Computed values

## AgAuCl4 [P4/mbm]
rev-vdW-DF2 results
heat of formation: -0.4 eV/atom

## RbAgTa2O6 [R3]
r2SCAN results
magnetic moment: 0.0 μB/atom

## Nb₃Ti₂ [I4/mmm]
PBE results
theoretical density: 7.05 g/cm3
E_compound − E_competing phases: 62 meV per atom
atomisation energy per atom: 6.24 eV/atom
density of states at the Fermi level: 2.04 per eV per atom

## TaCoTe₂ [P2₁/c]
PBE results
average volume per atom: 25 Å³/atom
experiment: volume 22.21 Å³/atom (298 K, diffraction)

## MoGa₃O₆ [R-3]
r2SCAN results
computed band gap: 1.9 eV

## HfNa₂Se₃ [C2/m]
PBE results
theoretical density: 5.25 g/cm3
E_compound − E_competing phases: -95 meV per atom
atomisation energy per atom: 4.04 eV/atom

## Mo₂NiO₆ [P4₂/mnm]
r2SCAN results
average volume per atom: 11 Å³/atom

## PaAl2 [I41/amd]
r2SCAN results
theoretical density: 8.07 g/cm3
E_compound − E_competing phases: 144 meV per atom
atomisation energy per atom: 4.72 eV/atom
density of states at the Fermi level: 0.96 per eV per atom

## Cs2CrCl4 [Cmce]
r²SCAN+rVV10 results
remark: the magnetic order is undecided
largest site-resolved magnetic moment: 3.45 Bohr magnetons
saturation magnetisation μ_0M_s: 0.22 T
energy change from FM to the most stable non-FM ordering: 0.0 meV per magnetic atom

## Rb2NaAu3As2 [R-3m]
r²SCAN+rVV10 results
E_compound − E_competing phases: 7 meV per atom

## EuB₄O₇ (europium(II) tetraborate) [C2]
r2SCAN results
average volume per atom: 8 Å³/atom
experiment: EuB4O7 (Pmn21): volume 8.41 Å³/atom (diffraction)

## Be2(BH4)F3 [P21/c]
r²SCAN+rVV10 results
average volume per atom: 10 Å³/atom

## CdNi₄Pr [F-43m]
r2SCAN results
remark: 4f moments left out
largest site-resolved magnetic moment: 0.26 Bohr magnetons
saturation magnetisation μ_0M_s: 0.11 T
abs(P(EF)): 44 %
energy change from FM to the most stable non-FM ordering: 9 meV per magnetic atom

## SnIrGd [P-62m]
PBE results
heat of formation: -0.8 eV/atom

## FeSi-type osmium monosilicide
r2SCAN results
magnetic moment: 0.0 μB/atom

## NbLa₂LiO₆ [R-3]
r2SCAN results
computed min. direct gap: 4.07 eV

## Mn2Cl3 [F-43m]
r2SCAN results
magnetic moment: 0.0 μB/atom

## Fe₃MgY₂ [R-3m]
r2SCAN results
largest site-resolved magnetic moment: 2.67 Bohr magnetons
saturation magnetisation μ_0M_s: 0.00 T
abs(P(EF)): 0.0 %
energy change from FM to the most stable non-FM ordering: -68.3 meV per magnetic atom

## TcTiRa₂O₆ [Fm-3m]
r²SCAN+U results
magnetic moment: 0.0 μB/atom

## La2HfTiO6 [P21/c]
r2SCAN results
magnetic moment: 0.0 μB/atom

## Li₃PS₄ (lithium thiophosphate) [I-43m]
PBE results
magnetic moment: 0.0 μB/atom

## CrF2 [P21/c]
r²SCAN+U+rVV10 results
largest site-resolved magnetic moment: 3.11 Bohr magnetons
saturation magnetisation μ_0M_s: 1.21 T
energy change from FM to the most stable non-FM ordering: 2.1 meV per magnetic atom
experiment: ordered moment 3.6 μB (monoclinic distorted rutile, for Cr, neutron powder diffraction)

## Cd₂As₃I [C2/c]
r2SCAN results
average volume per atom: 27 Å³/atom
experiment: volume 26.35 Å³/atom (diffraction)

## Zn₁₁Co₆Sc₂ [Cm]
PBEsol results
average volume per atom: 13 Å³/atom